Calculated properties

Compound  Symmetry  Case  observed  Functional  Remark  Result
Bi2WO6 (BWO)  Fmm2  -  -  r2SCAN+rVV10  -  net magnetic moment μ 0.0 μB per atom
CrCuF8  Cmcm  -  -  the RPA on the spins' coupling (on r2SCAN+U's orbitals)  -  RPA energy difference ΔE = E(AFM) − E(FM) -25 meV per magnetic atom
Ca2YP  P4/nmm  -  -  r2SCAN  the magnetic order is undecided  largest atom-resolved magnetic moment 0.04 Bohr magnetons; Js 0.01 T; unsigned degree of spin polarisation at EF 6 %
TiCa3O5  P4/nmm  -  -  r2SCAN  -  atomic volume 15 Å³ per atom
Y2TaS5  P-1  -  -  r2SCAN+rVV10  -  ρ 5.22 g cm⁻³; energy relative to competing phases 73 meV atom⁻¹; cohesive energy 5.95 eV atom⁻¹
Al3ScB4O12  C2  -  -  r2SCAN  -  atomic volume 8 Å³ per atom
Fe4O7  C2/c  double counting: following, bands: pbesol, kelvin: 600  -  PBEsol+DMFT at 600 K  -  magnetic-ion contribution to the states at the poorer edge of that gap 32 %
CuGeC  P3  -  -  r2SCAN  -  atomic volume 15 Å³ per atom
rhombohedral BFO  -  -  volume = 12.47 Å³/atom (295 K, diffraction)  r2SCAN  -  atomic volume 12 Å³ per atom
Sn3AlInN4  Pc  -  -  r2SCAN+rVV10  -  net magnetic moment μ 0.0 μB per atom
Bi2FeW  P-3m1  -  -  r2SCAN+rVV10  -  atomic volume 25 Å³ per atom
AlIn2MnTi4  P4/mmm  -  -  r2SCAN  -  modulus of rigidity (G) 71 GPa; Young's modulus (Y) 173 GPa
NiSi2O5  Pbam  -  -  r2SCAN+U  -  ρ 3.67 g cm⁻³; energy relative to competing phases 70 meV atom⁻¹
Sc3LaSi3  P21/c  -  -  r2SCAN  the magnetic order is undecided  net magnetic moment μ 0.1 μB per atom
Cu4(SO4)Te  P4/n  -  -  r2SCAN+rVV10  -  ρ 5.75 g cm⁻³; energy relative to competing phases 60 meV atom⁻¹; cohesive energy 4.07 eV atom⁻¹
MoCo3N4  P-43m  -  -  r2SCAN  -  largest atom-resolved magnetic moment 1.72 Bohr magnetons; Js 0.00 T; unsigned degree of spin polarisation at EF 0.00 %; FM stabilisation energy against the most favourable competing order -118.8 meV per magnetic atom